DFT results

Ca4Ta2O9 (P-3c1) was studied in HSE06 hybrid DFT, where its theoretical least direct gap equals 6.28 eV.
Ge<sub>3</sub>MgSe<sub>4</sub> (R3) was studied in B3LYP, where its theoretical least direct gap equals 2.29 eV, its theoretical band gap with spin-orbit coupling equals 2.20 eV, its density equals 4.23 g/cm³ and its energy above competing phases equals 101 meV/atom.
Within HSE06 hybrid DFT, Al<sub>6</sub>Ge<sub>4</sub>O<sub>15</sub> (R3) is found to have a theoretical least direct gap of 5.32 eV.
CuF<sub>4</sub>NO (P2<sub>1</sub>/m) was studied in HSE06 hybrid DFT, where its theoretical least direct gap equals 3.59 eV.
Within HSEsol, Al<sub>4</sub>Be<sub>6</sub>C<sub>11</sub>N<sub>4</sub>Si<sub>8</sub> (P3m1) is found to have a theoretical least direct gap of 3.64 eV, a density of 3.13 g/cm³ and an energy above competing phases of 38 meV/atom.
Within HSE06 hybrid DFT, CdTe<sub>2</sub> (Pa-3) is found to have a theoretical least direct gap of 1.29 eV.
F<sub>2</sub>HKMg (P6<sub>3</sub>/mmc) was studied in HSE06 hybrid DFT, where its theoretical least direct gap equals 5.93 eV.
Cu2In2Te3S (C2) was studied in HSE06 hybrid DFT, where its theoretical least direct gap equals 0.99 eV.
Within r2SCAN meta-GGA, AlSbTeZn (I2<sub>1</sub>2<sub>1</sub>2<sub>1</sub>) is found to have a theoretical least direct gap of 1.58 eV.
BaO<sub>7</sub>P<sub>2</sub>Pd (Pnma) was studied in HSE06 hybrid DFT, where its theoretical least direct gap equals 2.66 eV and its theoretical band gap with spin-orbit coupling equals 2.67 eV.
Within HSE06 hybrid DFT, β-gallium oxide hydroxide is found to have a theoretical least direct gap of 5.30 eV. In the lab, GaO(OH) (α, Pnma) shows an optical gap of 5.27 eV (direct allowed transition, sol-gel dip-coated film on quartz, UV-VIS absorption).
Be3SiO5 (P-1) was studied in HSE06 hybrid DFT, where its theoretical least direct gap equals 7.60 eV.
Within B3LYP, CaGe3Se4 (Cc) is found to have a theoretical least direct gap of 2.26 eV, a theoretical band gap with spin-orbit coupling of 2.24 eV, a density of 4.24 g/cm³ and an energy above competing phases of 24 meV/atom.
α-stannous selenide (Pnma) was studied in HSE06 hybrid DFT, where its theoretical least direct gap equals 1.11 eV and its theoretical band gap with spin-orbit coupling equals 0.51 eV. In experiments on it, the smallest direct gap is 1.05 eV (orthorhombic layered Pmcn, 300 K, polarised white-light reflection/transmission) and the band gap is 0.89 eV (orthorhombic (GeS-type, Pnma), single crystal, 300 K, optical absorption).
Within HSE06 hybrid DFT, HgK<sub>2</sub>SnTe<sub>4</sub> (I-42m) is found to have a theoretical least direct gap of 1.36 eV.
Within r2SCAN meta-GGA, ordered Ge<sub>0.5</sub>Si<sub>0.5</sub>P (R3m) is found to have a theoretical least direct gap of 2.21 eV.